Calculated properties

| Compound | Space group | Case | Theory | Remark | Result | lab value |
|---|---|---|---|---|---|---|
| monoclinic C6H21GaN3P | Cc, monoclinic | - | PET-OMAD-S+D3(BJ) (machine-learned potential) | - | wavenumber of the lowest-lying optical phonon at the Brillouin zone centre (negative if imaginary) 24.38 1/cm | - |
| Zr5PtFe4 | P4/mmm | spins alternating (100) planes | GGA-PBEsol | - | DOS within ~0.4 eV of EF 0.769 states/eV per atom; largest local magnetic moment (spin contribution) 0.000 μ_B; total energy with respect to the ferromagnetically initialised solution -3.11 meV per Fe atom | - |
| fluorite-type PtSn2 | Fm-3m | +2.25% shear strain between [110] and [001] | r²SCAN | - | DOS within ~0.2 eV of EF 0.317 states/eV per atom; average Fermi velocity 9.237 10⁵ m/s; ΔE vs. the undeformed cell 0.931 meV/atom; tangential stress 0.577 GPa | - |
| tetragonal Hf2MoCo6Al3 | P4/mmm, tetragonal | +2.4% biaxial strain in the (001) plane | GGA-PBEsol | - | mean atomic volume 13.3 Å³/atom | - |
| cubic TaRuCoGa | F-43m, cubic | - | AM05 | - | magnetic moment per atom 0.23 μ_B/atom | - |
| trigonal CsTlTaCl6 | P3m1, trigonal | -3% biaxial strain in the (0001) plane | MACE-MPA-0 (machine-learned potential) | doubtful: it relaxed to a cell whose proportions differ from the given one's by over 8% | ΔE vs. the undeformed cell 6.981 meV/atom; average in-plane stress (tensile positive) -1.143 GPa | - |
| orthorhombic BaLuCuS2Te | Cmcm, orthorhombic | - | PET-OMAD-S (machine-learned potential) | - | mean atomic volume 25.6 Å³/atom | - |
| monoclinic VSSe | Cm, monoclinic | spins ferromagnetic | rev-vdW-DF2 | - | mean atomic volume 18.4 Å³/atom | - |
| Rh2O3(II)-type alumina | - | - | r²SCAN | - | mean atomic volume 8.3 Å³/atom | Al2O3 (R-3c): volume 8.49 Å³/atom (diffraction) |
| hexagonal YCo | P6_3/mmc, hexagonal | on the lattice of YRu | rev-vdW-DF2+SOC | - | DOS within ~0.2 eV of EF 0.686 states/eV per atom; largest local magnetic moment (spin contribution) 0.885 μ_B; maximum on-site orbital magnetic moment (absolute value) 0.034 μ_B | - |
| cubic W3Pb | Pm-3n, cubic | - | N12 | - | mean atomic volume 17.1 Å³/atom | - |
| orthorhombic Mg3MoN3 | Cmcm, orthorhombic | -0.8% biaxial strain in the (001) plane | GGA-PBEsol | - | DOS within ~0.4 eV of EF 0.125 states/eV per atom; ΔE vs. the undeformed cell 1.514 meV/atom; average in-plane stress (tensile positive) -2.574 GPa | - |
| tetragonal MnPt7 | I4/mmm, tetragonal | +1% uniaxial strain along [110] | GGA-PBEsol | - | DOS within ~0.2 eV of EF 1.139 states/eV per atom; spin polarization around the Fermi energy 23.20 %; largest local magnetic moment (spin contribution) 3.641 μ_B; ΔE vs. the undeformed cell 1.110 meV/atom; tension-positive uniaxial stress 2.438 GPa | - |
| cubic K2LaRuO6 | Fm-3m, cubic | - | GGA-PBEsol | - | Poisson's ratio (Voigt–Reuss–Hill average) 0.326; longitudinal wave velocity of the polycrystalline aggregate 6.188 km s⁻¹; polycrystalline shear wave velocity 3.145 km s⁻¹; Debye temperature derived from elastic moduli 424.7 K | - |
| tetragonal CuTa2Sb3 | P-4m2, tetragonal | - | r²SCAN | - | ρ_calc 11.12 g/cm^3; average nearest-neighbor distance ⟨dNN⟩ 2.791 Å; cell length a 3.758 Å; lattice parameter c 8.361 Å; mean bond length between the Ta site and its 9 nearest neighbours 2.875 Å | - |
| HfNbF6 | Fm-3m | - | TASK | doubtful: a missing or small moment may come from starting with too little spin, or none | calculated energy gap 0.00 eV | - |
| BaCaCuZn4Ge3 | P-4m2 | +1.5% biaxial strain in the (001) plane | r²SCAN | - | mean atomic volume 20.0 Å³/atom | - |
| rhombohedral ordered AlP0.5As0.5 | R-3m, rhombohedral | - | WC | - | calculated lowest direct band-gap energy E_dir 0.550 eV | - |
| monoclinic Co2Ag2Ir3 | Cm, monoclinic | +0.8% biaxial strain in the (001) plane | r²SCAN | - | magnetic moment per atom 0.82 μ_B/atom | - |
| triclinic Ag2CdBr2I2 | P1, triclinic | - | GFN1-xTB (tight binding) | - | me* 0.53 m_e | - |
| triclinic GaB4As3PSb | P1, triclinic | at 12 GPa | DFT-LDA | - | calculated energy gap 0.78 eV | - |
| monoclinic ordered GeSSe0.5Te0.5 | Pm, monoclinic | +1% biaxial strain in the (100) plane | r2SCAN+D3(BJ) | - | cell length a 6.258 Å; lattice parameter b 3.444 Å; lattice parameter c 6.450 Å; ρ_calc 4.968 g/cm^3; average nearest-neighbor distance ⟨dNN⟩ 2.463 Å; distance from germanium to the closest atom in its first coordination shell 2.364 Å | - |
| Co2Ni2Cu3 | Imm2 | at 8 GPa | GGA-PBEsol | - | DOS within ~0.2 eV of EF 1.031 states/eV per atom; spin polarization around the Fermi energy -66.37 %; largest local magnetic moment (spin contribution) 1.621 μ_B | - |
| monoclinic Na2HfCl4Br2 | C2/m, monoclinic | - | r2SCAN0 | - | calculated lowest direct band-gap energy E_dir 6.190 eV | - |